{"formula": "ordered Sn0.125Si0.875", "sg": "P-43m", "case": "neutral Sn antisite on the Si site (Sn_Si) (next to 4 Si), supercell size: 32 atoms", "xc": "PBEsol", "computed gap between the highest occupied and lowest unoccupied levels [eV]": 0.073}
{"formula": "NbTiCN", "sg": "R3m", "case": "(11-20) surface, 4.6 Å thick layer", "xc": "PBE", "computed band-gap energy [eV]": 0.00}
{"formula": "ordered AlP0.6As0.4", "sg": "Imm2", "case": "(100) surface, 5.9 Å thick layer", "xc": "HSEsol", "computed minimum direct band gap [eV]": 1.118}
{"formula": "MgSc3In3HfO12", "sg": "C2", "xc": "LDA", "remark": "doubtful: it includes the strain energy of another functional's geometry", "E_mix (ref. MgSc6HfO12 and MgIn6HfO12, both C2) [meV/atom]": 5.315}
{"formula": "niobium gallium carbide MAX phase", "sg": "P6_3/mmc", "case": "substitutional B on the C site (B_C), sublattice concentration 1/8", "xc": "PBE", "unit-cell parameter a [Å]": 3.152, "lattice parameter c [Å]": 13.63, "⟨d⟩ from the doped site to its 6 NNs [Å]": 2.218, "volume change per atom [%]": 0.499}
{"formula": "FeB-type titanium monosilicide", "case": "(001) surface, 10.0 Å thick layer", "xc": "LDA", "vacuum work function [eV]": 4.29}
{"formula": "Rb2SbBr6", "sg": "Fm-3m", "xc": "PBEsol", "formation energy per atom [eV per atom]": -1.26}
{"formula": "ZrSb", "sg": "P213", "case": "(001) surface, 8.4 Å film", "xc": "BLYP", "average DOS within approximately ±0.4 eV of the Fermi level [states/eV per atom]": 0.642}
{"formula": "Al2Se3 (aluminum selenide)", "sg": "Cc", "case": "(010) surface, 6.7 Å thick layer", "xc": "PBEsol", "surface energy per unit area [J m⁻²]": 0.05}
{"formula": "ordered Hf0.5Ti0.5O2", "sg": "I-4m2", "case": "(100) surface, 7.8 Å thick layer", "xc": "PBEsol", "CBM depth below vacuum [eV]": 3.95}
{"formula": "ordered Sn0.25Ge0.5Si0.25O2", "sg": "Pmmm", "xc": "PBE", "formation energy per atom [eV per atom]": -1.75}
{"formula": "Hf2CH", "sg": "R-3m", "case": "substitutional N on the C site (N_C), sublattice concentration 1/7", "xc": "PBE", "remark": "doubtful: it includes the strain energy of another functional's geometry", "ΔE_sub [eV]": -1.58}
{"formula": "SnTiPb2O6", "sg": "R3m", "xc": "MACE-MPA-0 (machine-learned potential)", "formation energy per atom [eV per atom]": -1.99}
{"formula": "Tl3Al3P3SbAs2", "sg": "P31m", "case": "neutral As-on-Tl antisite (next to 1 As and 3 P), 36-atom cell, from the pure elements", "xc": "LDA", "remark": "doubtful: it includes the strain energy of another functional's geometry", "ΔE_f [eV]": 0.73}
{"formula": "InGa4P5", "sg": "I-4", "xc": "PBEsol", "ρ [g cm⁻³]": 4.331, "avg. NN distance r_NN [Å]": 2.373, "unit-cell parameter a [Å]": 8.726, "lattice parameter c [Å]": 5.525, "mean interatomic distance between phosphorus and its 4 nearest neighbouring atoms [Å]": 2.393}
{"formula": "Fe2BaSe3", "sg": "Cmcm", "xc": "LDA", "unit-cell parameter a [Å]": 8.828, "length of lattice vector b [Å]": 10.67, "lattice parameter c [Å]": 5.261}
{"formula": "3R-tantalum disulfide", "xc": "PBE+D3(BJ)", "unit-cell parameter a [Å]": 3.300, "lattice parameter c [Å]": 17.85, "ρ [g cm⁻³]": 7.253, "avg. NN distance r_NN [Å]": 2.468, "mean spacing of neighbouring layers [Å]": 5.949, "experiment": "a = 3.32, c = 17.94 Å (3-layer polytype, powder X-ray diffraction); TaS2 (hexagonal): density = 6.86 g/cm³ (298 K)"}
{"formula": "GeBiSbTe4", "sg": "R3m", "case": "2D sheet, 2 ML", "xc": "optB86b-vdW", "remark": "doubtful: the gap is so narrow that the bands may be crossed or inverted", "computed minimum direct band gap [eV]": 0.033, "experiment": "bulk GeBiSbTe4 (trigonal, R-3m): band gap = 0.2 eV"}
{"formula": "tetragonal platinum(II) sulfide", "case": "(101) surface, 15.1 Å thick layer", "xc": "HSE06", "computed band-gap energy [eV]": 1.38, "experiment": "PtS (tetragonal, B17, P42/mmc): band gap = 0.64 eV (polycrystal, thermal gap, p-type)"}
{"formula": "RuOsP4", "sg": "P2_1/c", "xc": "PET-OMat-S (machine-learned potential)", "atomic volume [Å3/atom]": 14.9}
{"formula": "ordered Hf0.5Ti1.5N", "sg": "Amm2", "case": "(010) surface, 6.9 Å thick layer", "xc": "r2SCAN", "average DOS within approximately ±0.2 eV of the Fermi level [states/eV per atom]": 0.709}
{"formula": "AlTa", "sg": "P-6m2", "case": "(11-20) surface, 4.4 Å thick layer", "xc": "WC", "remark": "doubtful: it includes the strain energy of another functional's geometry", "surface energy per unit area [J m⁻²]": 2.11}
{"formula": "Au3PtSr4As4", "sg": "P6_3/mmc", "xc": "LDA", "average DOS within approximately ±0.4 eV of the Fermi level [states/eV per atom]": 0.190}
{"formula": "PbCsICl2", "sg": "P4/mmm", "xc": "rSCAN", "hole eff. mass (directional harmonic avg.) [m0]": 0.183}